Computed values

- Y3NbO7 (No. 63): MACE-MPA-0 (machine-learned potential) Debye temperature from elastic constants 513.3 K
- Hf2W2N5 (No. 12): PET-OMat-S (machine-learned potential) (remark: without LO-TO splitting) ω_max(Γ) 668 cm^-1
- YNi2B2C (I4/mmm): PBE volume 10.9 Å³ per atom
- Heusler Co2MnSi: r2SCAN near-Fermi-level density of states (DOS, window half-width ≈ 0.2 eV) 0.273 states/eV per atom, average v_F 5.791 10⁵ m/s, near-E_F spin polarization 99.55 %, highest spin moment of any atom 3.057 μB [measured: ordered moment 3.57 μB (Heusler, for Mn)]
- InP (110), 16.9 Å thick film: PBEsol (remark: doubtful: it includes the strain energy of another functional's geometry) E_surf 0.68 J/m^2 [measured: surface energy 0.86 J/m² (single crystal, (110) face, indentation bend fracture)]
- BaSrTi2O6 (Fm-3m): GLLB-SC calculated energy band gap 3.73 eV [measured: Ba0.5Sr0.5TiO3 (alloy, Pm-3m): optical gap 3.2 eV (film, spin-coated at 8000 rpm on Si(100), annealed 850 C, reflectance Tauc plot)]
- PdTa2S3Se3 (No. 8), neutral Va_S defect (site 3 of 3), periodic cell with 27 atoms: r2SCAN+D3(BJ) near-Fermi-level density of states (DOS, window half-width ≈ 0.4 eV) 0.169 states/eV per atom
- PtNi3GeSi3 (No. 6), Pd_Ni defect (next to 2 Ge, 4 Ni and 4 Si), 16.7% Pd-doped: PBEsol near-Fermi-level density of states (DOS, window half-width ≈ 0.4 eV) 0.294 states/eV per atom
- Ga2Ta3 (P4/mbm), (100) surface, 6.8 Å film: PBEsol E_surf 2.93 J/m^2
- WMoN2 (P3m1), neutral Mo vacancy, 36-atom cell, from the pure elements: r2SCAN+SOC (remark: doubtful: it includes the strain energy of another functional's geometry) defect formation energy 1.33 eV
- alpha-CsHF2 (No. 140): PBEsol volume 18.0 Å³ per atom
- Fe (Fm-3m), (001) surface, 20.5 Å film: LDA (VWN) (remark: doubtful) near-Fermi-level density of states (DOS, window half-width ≈ 0.2 eV) 1.839 states/eV per atom
- SrPbO3 (No. 74): PBEsol E_form -1.82 eV/atom [measured: SrPbO3 (Pnma): formation enthalpy -949.4 kJ/mol (powder, 298.15 K, isoperibol solution calorimetry in 6M HCl)]
- MoGaAs (I4mm), (100) surface, 6.6 Å film: PBEsol work function Φ 4.49 eV
- BN, Si_B defect in a sheet, 1 of 16 replaced: HSE06@PBE (remark: doubtful) electron affinity χ 2.37 eV
- CuAl3 (010) (No. 12), 7.0 Å thick film: PBEsol E_surf 1.16 J/m^2
- ordered Ge0.5Si0.5O2 (001) (No. 4), 21.1 Å thick film: HSE06@PBE calculated energy band gap 4.82 eV
- ordered Ge0.625Si0.375 (No. 8), neutral Ge_Si defect (site 1 of 6), 32-atom simulation cell, Ge-rich chemical potentials: BLYP (remark: doubtful: it includes the strain energy of another functional's geometry) defect formation energy 0.24 eV
- ZrSnS4 (No. 10), 2D slab, 1 ML: r2SCAN+rVV10 electron affinity χ 6.30 eV
- IrCuAl2 (P63mc), (10-10) surface, 10.8 Å film: PBE near-Fermi-level density of states (DOS, window half-width ≈ 0.2 eV) 0.336 states/eV per atom
- PbSnO2 (No. 99), neutral Sn_Pb defect, 32-atom supercell, elemental reference states: rev-vdW-DF2 defect formation energy -0.39 eV
- H4FeO2Cl2 (C2/m), (110) surface, 17.3 Å film: PBE ionization energy 4.09 eV
- TiVGe2Si2 (No. 22): PBEsol volume 14.0 Å³ per atom
- InTeI (No. 14), 2D slab, 1 ML: HSE06@PBE electron affinity χ 3.84 eV
- Pb3ZrTi2O9 (No. 25), F_O defect (site 2 of 6), 1 of 18 replaced: PBEsol (remark: doubtful: the moment doesn't fit the electron count, so bands are partly filled on this k-mesh) cell spin magnetic moment 0.577 μB, highest spin moment of any atom 0.135 μB
- Pt3Cd (Pm-3m), (111) surface, 11.5 Å film: LDA near-Fermi-level density of states (DOS, window half-width ≈ 0.2 eV) 1.014 states/eV per atom
- ordered Mg0.2Cd0.8Ag (No. 123), Pd_Ag defect (site 2 of 3), 20% Pd-doped: PBEsol near-Fermi-level density of states (DOS, window half-width ≈ 0.4 eV) 0.286 states/eV per atom
- Ta2W4CN5 (No. 8), O_N defect (site 2 of 5), 10% O-doped: r2SCAN unit-cell parameter a 5.838 Å, b-axis length 5.774 Å, unit-cell edge length c 7.658 Å, mean distance between the dopant and its 6 nearest neighbours 2.289 Å, volumetric strain based on volume per atom 0.818 %
- RuCu2Al6 (No. 164), neutral Va_Cu defect, 36-atom supercell, elemental reference states: r2SCAN defect formation energy 1.00 eV
- rock-salt TaC (110), 7.9 Å thick film: PBE work function Φ 4.02 eV [measured: TaC (Fm-3m): work function 3.93 eV (298 K)]
- wittichenite Cu3BiS3, Pb_Bi defect, 1 of 4 replaced: PBE unit-cell parameter a 6.899 Å, b-axis length 7.837 Å, unit-cell edge length c 10.24 Å, mean distance between the dopant and its 3 nearest neighbours 2.776 Å, volumetric strain based on volume per atom 0.051 %
- ordered Ge0.7Si0.3 (No. 8), In_Si defect (site 3 of 3), 1 of 9 replaced: PBEsol (remark: doubtful) energy of substitution 0.52 eV